## InSc3Al2N6 (P3m1)
SevenNet-0 (machine-learned potential) results
shear modulus (VRH average): 53.64 GPa
Hill Young's modulus E_H: 143.8 GPa
elastic stiffness constant C11: 223.1 GPa
elastic stiffness constant C12: 107.2 GPa
elastic stiffness constant C13: 118.8 GPa
elastic stiffness constant C33: 212.8 GPa

## MnLi2O2F (No. 9)
DFT-PBE results
calculated bandgap energy: 0.34 eV

## CaCN2 (R-3m), +4.5% shear strain between [0001] and [1-100]
DFT (LDA) results
remark: doubtful
average electron effective mass: 0.58 mₑ

## α-silicon nitride, -1.2% biaxial strain parallel to (0001)
DFT-PBEsol results
volume per atom: 10.3 Å3/atom
experimental value: unstrained Si3N4 (P31c): volume 10.49 Å³/atom (diffraction)